First-principles data

When BaCaAl<sub>4</sub>O<sub>8</sub> in Pm, #6 is calculated with HSE06+BSE, the binding energy of the first direct exciton is 0.828 eV, the photon energy of the first optically allowed exciton resonance is 5.317 eV, the reflectance (589 nm) is 9.455 % and the refractive index at a wavelength of 589 nm is 1.888. We ran AM05 on WCu5 in Amm2 and found that its density of states N(E) averaged over approximately E<sub>F</sub> ± 0.2 eV is 0.531 states/eV per atom. When LuAgMo2O8 in P-3m1 (at 15 GPa) is calculated with r2SCAN, the V/N is 13.8 Å³ per atom. We ran optPBE-vdW on Ta<sub>2</sub>MoTe<sub>3</sub>S<sub>3</sub> in Cm, #8 and found that its formation enthalpy is -0.69 eV/atom. When In<sub>4</sub>Ga<sub>2</sub>Te<sub>3</sub>Se<sub>3</sub> in P3m1, #156 (-1.2% (0001) biaxial strain) is calculated with PET-MAD-S 1.6+D3(BJ) (machine-learned potential), the strain energy is 2.266 meV/atom and the average of the two in-plane principal stresses (tension taken as positive) is -0.996 GPa. When orthorhombic inverse perovskite Ca<sub>3</sub>SiO in Pnma, #62 (+1% (010) biaxial strain) is calculated with HSEsol, the computed energy gap is 0.54 eV. Experimentally, unstrained Ca3SiO (Pnma) has a band gap of 0.87 eV (powder, diffuse reflectance). We ran SevenNet-l3i5 (machine-learned potential) on Ba2ScC4 in I4/mmm and found that its bulk modulus B<sub>0</sub> is 46 GPa. We ran LDA on Ni<sub>7</sub>Cu<sub>3</sub> in C2/m, #12 and found that its net magnetization is 0.30 μB per atom. Experiment gives Cu0.3Ni0.7 (alloy) a saturation moment per atom of 0.17 μB (150 K, 23.4 nm thick film, at 4.5 kOe, polarized neutron reflectometry). We ran mTASK on Ta<sub>2</sub>Nb<sub>2</sub>SiC<sub>2</sub> in R3m, #160 (R3m-ordered, unlike-pair fraction 14%) and found that its density of states N(E) averaged over approximately E<sub>F</sub> ± 0.4 eV is 0.530 states/eV per atom. We ran PBEsol on Cu<sub>6</sub>TaVTe<sub>8</sub> in P-4m2, #115 and found that its formation enthalpy is -0.22 eV/atom. We ran PBEsol on Cs2Li2HfS4 in C222 and found that its harmonic mean of the directional hole effective masses is 1.262 m0. We ran PBEsol on LaMoN<sub>3</sub> in P2<sub>1</sub>/m, #11 (+2% (001) biaxial strain) and found that its conduction-band effective mass is 1.09 m0. We ran r2SCAN on chalcopyrite AgGaS2 in I-42d (+1.6% biaxial strain in the (100) plane) and found that its harmonic mean of the directional hole effective masses is 0.523 m0, its strain energy is 2.154 meV/atom and its average of the two in-plane principal stresses (tension taken as positive) is 1.023 GPa. When MnNi<sub>5</sub>Cu<sub>6</sub> in Immm, #71 is calculated with r2SCAN, the net magnetization is 0.50 μB per atom. We ran SevenNet-l3i5 (machine-learned potential) on ordered Mg<sub>0.5</sub>Zn<sub>0.5</sub>O in Pmmn, #59 and found that its V/N is 9.9 Å³ per atom. We ran PBEsol on NiAg<sub>2</sub>Sn<sub>4</sub> in C2/m, #12 and found that its bulk modulus B<sub>0</sub> is 83 GPa. We ran HISS on Zr3Co3Zn2Hg in Amm2 (-4.5% biaxial strain in the (001) plane, other dimensions held) and found that its density of states N(E) averaged over approximately E<sub>F</sub> ± 0.4 eV is 0.326 states/eV per atom, its spin polarization around the Fermi energy is 15.66 % and its largest on-site spin moment is 1.749 μB. We ran r2SCAN on FePtPd<sub>3</sub>Ir<sub>3</sub> in Pmm2, #25 (moments aligned in the same direction) and found that its net magnetization is 0.52 μB per atom. We ran mTASK on CsNaBr2 in P4/nmm (-0.75% biaxial strain in the (001) plane) and found that its conduction-band effective mass is 0.42 m0. When PdRu<sub>6</sub>Sn<sub>4</sub> in P3m1, #156 (P = 9 GPa) is calculated with LDA, the density of states N(E) averaged over approximately E<sub>F</sub> ± 0.4 eV is 0.960 states/eV per atom and the largest on-site spin moment is 0.000 μB. We ran HSE06+D3 on BiSeBr (bismuth selenobromide) in P2<sub>1</sub>/m, #11 (cell parameters taken from BiSeI) and found that its photon energy at which the absorption coefficient reaches 10 μm⁻¹ is 3.239 eV, its reflectance (589 nm) is 21.79 %, its refractive index at a wavelength of 589 nm is 2.751, its extinction coefficient at 589 nm is 0.000, its refractive index at a wavelength of 193 nm is 0.836 and its extinction coefficient at 193 nm is 2.345. When C<sub>14</sub>H<sub>9</sub>I in Pnma, #62 (P = 6 GPa) is calculated with vdW-DF3-opt1, the V/N is 8.8 Å³ per atom. When C14H9I (Pnma) at ambient pressure is measured, the volume is 11.48 Å³/atom (293 K, diffraction). When Ca<sub>2</sub>TiSnO<sub>6</sub> in Fm-3m, #225 (cell parameters taken from Pb<sub>2</sub>TiSnO<sub>6</sub>) is calculated with PBEsol, the computed minimum direct band gap is 3.092 eV. When AlSeF in C2/m, #12 is calculated with SevenNet-0+D3(BJ) (machine-learned potential), the V/N is 19.3 Å³ per atom. When AlPO<sub>4</sub> (aluminum phosphate) in P2<sub>1</sub>, #4 is calculated with LDA, the V/N is 14.3 Å³ per atom. In experiments on AlPO4 (P3221), the volume is 12.88 Å³/atom (298 K, diffraction). When Zr<sub>2</sub>Pt<sub>2</sub>Se<sub>5</sub>Te<sub>3</sub> in Pm, #6 (under uniaxial strain of -1.6% in the [100] direction) is calculated with rev-vdW-DF2, the computed energy gap is 0.00 eV. When Hf<sub>3</sub>TaFe<sub>4</sub> in P4/mmm, #123 is calculated with r2SCAN, the net magnetization is 0.15 μB per atom. We ran PET-MAD-S 1.6 (machine-learned potential) on LiAg<sub>3</sub>Cd<sub>2</sub>Ge<sub>2</sub>S<sub>4</sub>Se<sub>4</sub> in C2, #5 (remark: without LO-TO splitting) and found that its highest-frequency Γ mode without LO–TO splitting is 369 cm^-1. We ran HSE06 on Ag2Zn2AlGaTe6 in P1 and found that its bulk modulus B<sub>0</sub> is 45 GPa. When C<sub>6</sub>N<sub>4</sub> (tetracyanoethylene) in P2<sub>1</sub>/c, #14 (-0.8% (010) biaxial strain) is calculated with PBEsol+D3(BJ), the conduction-band effective mass is 1.49 m0. We ran r2SCAN on Rb<sub>2</sub>Sc<sub>2</sub>Bi<sub>2</sub>S in I4/mmm, #139 and found that its formation enthalpy is -1.15 eV/atom. We ran PBEsol on Hf3VO8 in P-4m2 and found that its largest on-site spin moment is 1.044 μB.